Simulation summary

compound  symmetry  case  method  theoretical VBM–CBM gap [eV]  experiment
FeCo3B4  Cmc21  -  OFR2  0.00  -
Ag2NaAsO4 (100) surface  I-42m  12.3 Å thick layer  DFT-LDA  0.40  -
TaNi5  C2/m  -  OFR2  0.00  -
AlIn2Sc5 (100) surface  I4/mmm  11.1 Å thick layer  HISS  0.00  -
ZnSnBiSb  Cc  -  DFT (PBEsol)  0.00  -
BaCu2Al  -  (11-20) film, about 13 Å thick (on the ordered crystal's own axes), with Sr for the outermost Ba  HSE06 hybrid DFT  0.00  -
CdSb2 (0001) surface  P-3m1  21.9 Å thick layer  HSE06 hybrid DFT  0.00  -
HgCd4Te5  I-4m2  -  DFT (PBEsol)  0.32  HgCd4Te5 (alloy, F-43m): band gap 1.05 eV (300 K, optical transmission)